DFT results

| Crystal | Symmetry | System | Method | Result | measured |
|---|---|---|---|---|---|
| Ge₂SiN₄ | Fd-3m, cubic | -2.25% biaxial strain in the (001) plane | PBEsol | density 5.956 g/cc; average nearest-neighbor distance ⟨d_NN⟩ 1.830 Å; minimum first-shell distance around N 1.780 Å; longest N–neighbour distance in the first coordination sphere 2.010 Å; strain along the (001) plane normal 1.773 % | - |
| Pb₃Si₄C₃ | R3m, rhombohedral | - | r²SCAN | density 6.360 g/cc; average nearest-neighbor distance ⟨d_NN⟩ 2.071 Å; unit-cell parameter a 3.573 Å; c lattice constant 54.54 Å; Pb-site bond distance averaged over the first neighbor shell 2.636 Å | - |
| Ba4PtTeI2 | P2/m | - | r²SCAN | density 5.451 g/cc; average nearest-neighbor distance ⟨d_NN⟩ 3.291 Å; unit-cell parameter a 8.574 Å; unit-cell edge length b 4.750 Å; c lattice constant 8.797 Å; interaxial angle β in the conventional cell 106.8 deg | - |
| ordered In₀.₅Al₀.₅Bi | Cm, monoclinic | - | PBEsol | density 6.660 g/cc; average nearest-neighbor distance ⟨d_NN⟩ 2.788 Å | - |
| germanium(IV) fluoride (GeF₄) | I-43m, cubic | at 1 GPa | HSE06+D3 | density 3.297 g/cc | GeF4 (I-43m) at ambient pressure: density 3.148 g/cm³ (solid) |
| CoPtNi₃Al₅ | I4/mmm, tetragonal | - | r²SCAN | density 7.648 g/cc; average nearest-neighbor distance ⟨d_NN⟩ 2.494 Å; unit-cell parameter a 4.102 Å; c lattice constant 29.16 Å | - |
| Sr₂CuMnO₃Se | P4/nmm, tetragonal | - | r²SCAN | density 5.665 g/cc; average nearest-neighbor distance ⟨d_NN⟩ 2.228 Å; unit-cell parameter a 3.894 Å; c lattice constant 16.27 Å; mean Mn-site bond distance (CN = 5) 1.968 Å | - |
| BaAg₂PbSSe₃ | Cm, monoclinic | - | r²SCAN | density 6.222 g/cc; average nearest-neighbor distance ⟨d_NN⟩ 2.695 Å; unit-cell parameter a 8.385 Å; unit-cell edge length b 10.27 Å; c lattice constant 6.472 Å; interaxial angle β in the conventional cell 127.4 deg | - |
| Pb2CrWO6 | Fm-3m | -1.6% uniaxial strain along [110] | r²SCAN | density 10.08 g/cc; average nearest-neighbor distance ⟨d_NN⟩ 2.120 Å; minimum first-shell distance around O 1.956 Å; longest O–neighbour distance in the first coordination sphere 1.998 Å; average transverse strain 0.526 % | - |
| Zr₅Ni₂Ag | P-4m2, tetragonal | - | r²SCAN | density 7.560 g/cc; average nearest-neighbor distance ⟨d_NN⟩ 2.702 Å; unit-cell parameter a 5.264 Å; c lattice constant 5.402 Å; mean Ag-site bond distance (CN = 2) 2.701 Å | - |
| Rb₃NbO₈ | I-42m, tetragonal | - | r²SCAN | density 3.948 g/cc; average nearest-neighbor distance ⟨d_NN⟩ 1.862 Å; unit-cell parameter a 7.099 Å; c lattice constant 7.966 Å; Rb-site bond distance averaged over the first neighbor shell 3.050 Å | a = 7.061, c = 8.063 Å (single crystal, single-crystal X-ray diffraction) |
| triiron silicide (Fe₃Si) | Fm-3m, cubic | +1.2% uniaxial strain along [001] | PBEsol | density 7.666 g/cc; average nearest-neighbor distance ⟨d_NN⟩ 2.397 Å; minimum first-shell distance around Fe 2.397 Å; longest Fe–neighbour distance in the first coordination sphere 2.397 Å; average transverse strain -0.442 % | unstrained Fe3Si (Fm-3m): density 7.191 g/cm³ (single crystal, 293 K) |
| Ti₃NbSiC₂ | Cmcm, orthorhombic | - | r²SCAN | density 5.307 g/cc; average nearest-neighbor distance ⟨d_NN⟩ 2.181 Å; unit-cell parameter a 3.214 Å; unit-cell edge length b 10.25 Å; c lattice constant 10.96 Å; mean Nb-site bond distance (CN = 2) 2.171 Å | - |
| LaIrSbO₆ | P-31m, trigonal | - | r²SCAN | density 7.189 g/cc; average nearest-neighbor distance ⟨d_NN⟩ 2.040 Å; unit-cell parameter a 5.299 Å; c lattice constant 10.43 Å | - |
| NbZrAl₄ | F-43m, cubic | - | r²SCAN | density 4.872 g/cc; average nearest-neighbor distance ⟨d_NN⟩ 2.749 Å; unit-cell parameter a 7.357 Å; mean Nb-site bond distance (CN = 16) 3.084 Å | - |
| Si₂H₈N₂ | P2₁/c, monoclinic | - | HSE06+D3 | density 1.179 g/cc; average nearest-neighbor distance ⟨d_NN⟩ 1.250 Å; unit-cell parameter a 5.351 Å; unit-cell edge length b 6.171 Å; c lattice constant 8.678 Å; interaxial angle β in the conventional cell 114.9 deg | - |
| TaZn₃ | I4/mmm, tetragonal | - | PBEsol | density 10.68 g/cc; average nearest-neighbor distance ⟨d_NN⟩ 2.681 Å; unit-cell parameter a 3.908 Å; c lattice constant 15.36 Å; mean Zn-site bond distance (CN = 12) 2.748 Å | - |
| MgAgHg₂Te₄ | Ama2, orthorhombic | - | r²SCAN | density 6.390 g/cc; average nearest-neighbor distance ⟨d_NN⟩ 2.782 Å; unit-cell parameter a 9.088 Å; unit-cell edge length b 9.140 Å; c lattice constant 13.06 Å; mean Hg-site bond distance (CN = 4) 2.830 Å | - |
| InAl₂PSb₂ | Cm, monoclinic | - | r²SCAN | density 4.415 g/cc; average nearest-neighbor distance ⟨d_NN⟩ 2.517 Å; unit-cell parameter a 14.20 Å; unit-cell edge length b 4.267 Å; c lattice constant 6.062 Å; interaxial angle β in the conventional cell 114.8 deg | - |
| Pd5Ni4 | Immm | spins alternating (100) planes | r²SCAN | density 10.61 g/cc; average nearest-neighbor distance ⟨d_NN⟩ 2.571 Å | - |
| TaNi₆Ge | P4/mmm, tetragonal | - | r²SCAN | density 10.88 g/cc; average nearest-neighbor distance ⟨d_NN⟩ 2.521 Å; unit-cell parameter a 3.601 Å; c lattice constant 7.128 Å; mean Ge-site bond distance (CN = 12) 2.524 Å | - |
| Hf₂Cr₃Si | P6₃/mmc, hexagonal | - | r²SCAN | density 10.25 g/cc; average nearest-neighbor distance ⟨d_NN⟩ 2.584 Å; unit-cell parameter a 4.955 Å; c lattice constant 8.242 Å; mean Hf-site bond distance (CN = 16) 2.951 Å | - |
| BZO (BaZrO₃) | R-3, rhombohedral | - | r²SCAN | density 5.603 g/cc; average nearest-neighbor distance ⟨d_NN⟩ 2.180 Å; unit-cell parameter a 5.771 Å; c lattice constant 17.05 Å; mean Ba-site bond distance (CN = 6) 2.711 Å | BaZrO3 (cubic, Pm-3m): density 6.26 g/cm³ (theoretical (X-ray) density) |
| VWO₂ | R-3m, rhombohedral | - | PBEsol | density 10.57 g/cc; average nearest-neighbor distance ⟨d_NN⟩ 2.011 Å; unit-cell parameter a 2.711 Å; c lattice constant 19.75 Å; mean W-site bond distance (CN = 2) 2.049 Å | - |
| Sr₄Cd₃Ga | Pmm2, orthorhombic | - | r²SCAN | density 4.604 g/cc; average nearest-neighbor distance ⟨d_NN⟩ 3.195 Å; unit-cell parameter a 4.434 Å; unit-cell edge length b 4.958 Å; c lattice constant 12.43 Å; mean Cd-site bond distance (CN = 2) 2.976 Å | - |
| YSi3 | Pm-3m | - | PBEsol | density 4.200 g/cc; average nearest-neighbor distance ⟨d_NN⟩ 2.893 Å; unit-cell parameter a 4.091 Å; mean Y-site bond distance (CN = 12) 2.893 Å | - |
| ordered Hg₀.₈Mg₀.₂Se₀.₈Te₀.₂ | Imm2, orthorhombic | - | r²SCAN | density 6.971 g/cc; average nearest-neighbor distance ⟨d_NN⟩ 2.673 Å; unit-cell parameter a 4.428 Å; unit-cell edge length b 4.430 Å; c lattice constant 30.85 Å; mean Mg-site bond distance (CN = 4) 2.680 Å | - |
| Cd2SiGeO6 | R-3 | R-3 order with 100% unlike pairs | HSE06 | density 6.437 g/cc; average nearest-neighbor distance ⟨d_NN⟩ 1.891 Å; unit-cell parameter a 5.001 Å; c lattice constant 30.13 Å | - |
| Ti₂Co₃Ga | R-3m, rhombohedral | - | r²SCAN | density 7.535 g/cc; average nearest-neighbor distance ⟨d_NN⟩ 2.471 Å; unit-cell parameter a 4.812 Å; c lattice constant 11.29 Å; mean Ti-site bond distance (CN = 16) 2.812 Å | - |
| CaFe₂B₂ | I4/mmm, tetragonal | - | PBEsol | density 4.568 g/cc; average nearest-neighbor distance ⟨d_NN⟩ 2.174 Å; unit-cell parameter a 3.592 Å; c lattice constant 9.769 Å; mean Ca-site bond distance (CN = 16) 3.033 Å | - |
| vanadium hemicarbide (V₂C) | I4/mcm, tetragonal | - | r²SCAN | density 6.408 g/cc; average nearest-neighbor distance ⟨d_NN⟩ 2.201 Å; unit-cell parameter a 5.102 Å; c lattice constant 4.535 Å; mean C-site bond distance (CN = 10) 2.215 Å | V2C (hexagonal, P63/mmc): density 5.75 g/cm³ (theoretical) |
| Pb₆SiO₈ | F-43m, cubic | - | HSE06 | density 7.634 g/cc; average nearest-neighbor distance ⟨d_NN⟩ 1.995 Å; unit-cell parameter a 10.68 Å; mean Pb-site bond distance (CN = 2) 2.166 Å | - |